First-principles data

DFT-LDA predicts that nitratine (sodium nitrate) has a CBM effective mass of 2.51 m_e.
GGA-PBEsol gives rock-salt strontium oxide in Fm3̄m, No. 225 a Hill shear modulus of 59.95 GPa, a VRH-averaged elastic modulus E of 148.3 GPa, a single-crystal elastic constant C11 of 185.5 GPa, a single-crystal elastic constant C12 of 48.13 GPa, a single-crystal elastic constant C44 of 54.74 GPa and a Poisson's ratio ν_H in the Hill approximation of 0.237. When it is measured, the shear modulus is 58.72 GPa (rock salt, single crystal, 300 K, Hill average from single-crystal constants, ultrasonic pulse), the Young's modulus is 143 GPa (cubic, polycrystal, 293 K, isotropic average from single-crystal data), the C11 is 173 GPa (NaCl type, single crystal, 298 K, adiabatic), the C12 is 43.5 GPa (rock salt, single crystal), the C44 is 55.87 GPa (rock salt, 298 K) and the Poisson's ratio is 0.21.
WC gives zinc-blende ZnS in F-43m (+3% biaxial strain in the (001) plane, other dimensions held) a direction-averaged hole mass m_h (harmonic mean) of 0.363 m_e. In experiments on unstrained ZnS (zincblende, F-43m), the hole mass is 0.59 m_e (300 K).
GGA-PBEsol predicts that LuAuGe in P6₃mc, No. 186 (external pressure of 4 GPa) has a V/N of 18.8 Å^3/atom. Experiment gives LuAuGe (P63mc) at ambient pressure a volume of 19.68 Å³/atom (diffraction).
GGA-PBEsol predicts that half-Heusler HfPtGe in F-43m (+2% biaxial strain in the (110) plane) has a Hill shear modulus of 62.24 GPa, a VRH-averaged elastic modulus E of 163.8 GPa, a strain energy of 11.51 meV/atom, a mean in-plane normal stress in the tension-positive convention of 5.051 GPa and a Poisson's ratio ν_H in the Hill approximation of 0.316.
PET-OMAD-S (machine-learned potential) gives CdGeN₂ (cadmium germanium nitride) in R3̄m, No. 166 a V/N of 10.9 Å^3/atom.
GGA-PBEsol predicts that Fe (iron) in Fm3̄m, No. 225 (remark: doubtful) has a V/N of 9.8 Å^3/atom. When Fe (Im-3m) is measured, the volume is 11.64 Å³/atom (10 K, diffraction).
PET-MAD-S 1.6 (machine-learned potential) predicts that beta-tin in I4₁/amd, No. 141 (under biaxial strain of +1% in the (001) plane) has a strain energy of 1.687 meV/atom and a mean in-plane normal stress in the tension-positive convention of 0.960 GPa.
SCAN gives zinc-blende magnesium selenide in F4̄3m, No. 216 a heat of formation of -1.44 eV/atom. Experimentally, MgSe (phase not stated) has a formation enthalpy of -65.2 kcal/mol (298 K).
GGA-PBEsol predicts that ordered Sc₀.₅In₀.₅N in R3m, No. 160 (under biaxial strain of -1.6% in the (0001) plane) has an ε_zz (z normal to the (0001) plane) of 1.274 %.
PET-OMat-S (machine-learned potential) gives MgSiN₂ (magnesium silicon nitride) in R3̄m, No. 166 a heat of formation of -0.95 eV/atom.
r2SCAN meta-GGA gives TaNbC in P3̄m1, No. 164 ((2+2) SL) an ab-plane ρ × λ of 24.07 10⁻¹⁶ Ω m², a product of resistivity and electron mean free path along the c direction of 22.60 10⁻¹⁶ Ω m², a Poisson's ratio ν_H in the Hill approximation of 0.277, a polycrystalline longitudinal elastic wave velocity v_l of 6.153 km s⁻¹, a transverse sound velocity v_t of the polycrystalline aggregate of 3.418 km s⁻¹ and an elastic Debye temperature θ_D of 470.6 K.
GGA-PBEsol gives YTiN₂ in P4/mmm, No. 123 a ρ of 5.785 g cm⁻³, a mean distance to the closest neighbouring atom of 2.265 Å, an average distance from Y to its 6 nearest neighbors of 2.278 Å and an average distance from Ti to its 6 nearest neighbors of 2.278 Å.
GGA-PBEsol predicts that GaAlN2 in P4/mmm (+2.4% biaxial strain in the (001) plane) has a Hill shear modulus of 167.3 GPa, a VRH-averaged elastic modulus E of 399.8 GPa, a single-crystal elastic constant C11 of 452.4 GPa, a single-crystal elastic constant C12 of -8.39 GPa and a single-crystal elastic constant C13 of 169.4 GPa.
GGA-PBEsol predicts that NbMoGe4 in P4/mmm has a heat of formation of -0.31 eV/atom.
DFT-LDA predicts that Ni4GeSi3 in R3 has a DOS within ~0.2 eV of E_F of 0.344 states/eV per atom.
GGA-PBE gives delta-TiH2 in Fm-3m (+2% biaxial strain in the (001) plane, other dimensions held) a DOS within ~0.2 eV of E_F of 0.597 states/eV per atom, a Fermi velocity averaged over the Fermi surface of 1.861 10⁵ m/s, a ħω_p (directional average) of 2.750 eV, a free-carrier plasma energy in the ab plane of 2.794 eV, an intraband plasma frequency ω_p (E ∥ c) of 2.660 eV and a ρ × λ (directional average) of 12.16 10⁻¹⁶ Ω m².
GGA-PBEsol predicts that RhAl (rhodium aluminide) in R3̄m, No. 166 has a V/N of 13.1 Å^3/atom.
GGA-PBEsol gives ordered Ga₀.₅Al₀.₅Sb in R3̄m, No. 166 a DOS within ~0.2 eV of E_F of 0.536 states/eV per atom and a Fermi velocity averaged over the Fermi surface of 9.013 10⁵ m/s.
PBE0 predicts that K2Te in Fm-3m has a calculated E_g of 3.70 eV.
DFT-LDA predicts that rock-salt calcium sulfide (under biaxial strain of +1.6% in the (111) plane) has a strain energy of 4.093 meV/atom and a mean in-plane normal stress in the tension-positive convention of 1.917 GPa.
GGA-PBEsol predicts that Zr₂Ni in I4/mcm, No. 140 (uniaxial strain ∥ [100]: -1.2%) has a DOS within ~0.2 eV of E_F of 1.012 states/eV per atom, a ħω_p (directional average) of 3.381 eV, a ρ × λ (directional average) of 12.41 10⁻¹⁶ Ω m², a strain energy of 0.622 meV/atom and a uniaxial tensile stress (negative in compression) of -0.984 GPa.
PET-OMAD-S (machine-learned potential) gives Ti₂VC₃ in I4/mmm, No. 139 a Hill shear modulus of 160.9 GPa, a VRH-averaged elastic modulus E of 398.0 GPa, a single-crystal elastic constant C11 of 465.0 GPa, a single-crystal elastic constant C12 of 185.9 GPa, a single-crystal elastic constant C13 of 105.9 GPa and a single-crystal elastic constant C33 of 543.7 GPa.
GGA-PBEsol predicts that K₂PdBr₄ (potassium tetrabromopalladate(II)) in P4/mmm, No. 123 (uniaxial strain ∥ [001]: +2%) has a min. optical phonon freq. at Γ (imag. as negative) of 45.09 1/cm.
r2SCAN meta-GGA gives TiC₂ (titanium dicarbide) in P6/mmm, No. 191 a heat of formation of 0.45 eV/atom.
HSE06 hybrid DFT predicts that BGaAs₂ in P4̄m2, No. 115 has a calculated lowest direct band-gap energy E_dir of 1.375 eV.
GGA-PBEsol predicts that LaIn₃ in Pm3̄m, No. 221 (uniaxial strain ∥ [110]: +1.5%) has a V/N of 26.2 Å^3/atom.
PBE+D3(BJ) gives BN (boron nitride) in F4̄3m, No. 216 (uniaxial strain ∥ [110]: -2%) a V/N of 5.8 Å^3/atom. Measurements on unstrained BN (F-43m) find a volume of 5.91 Å³/atom (diffraction).
HSE06@PBE gives AlBAs₂ in P4̄m2, No. 115 a calculated E_g of 1.30 eV.
HSE06@PBE gives AlB₂P₂As in I4̄m2, No. 119 (+1.5% strain along [001], no Poisson relaxation) a calculated lowest direct band-gap energy E_dir of 1.496 eV.
PET-OMAD-S (machine-learned potential) gives WRuSi in F4̄3m, No. 216 a Hill shear modulus of 62.68 GPa, a VRH-averaged elastic modulus E of 172.7 GPa, a single-crystal elastic constant C11 of 295.6 GPa, a single-crystal elastic constant C12 of 205.4 GPa, a single-crystal elastic constant C44 of 78.17 GPa and a Poisson's ratio ν_H in the Hill approximation of 0.378.
PET-OMAD-S (machine-learned potential) gives NaCl-type barium oxide (external pressure of 1.5 GPa) a V/N of 20.5 Å^3/atom.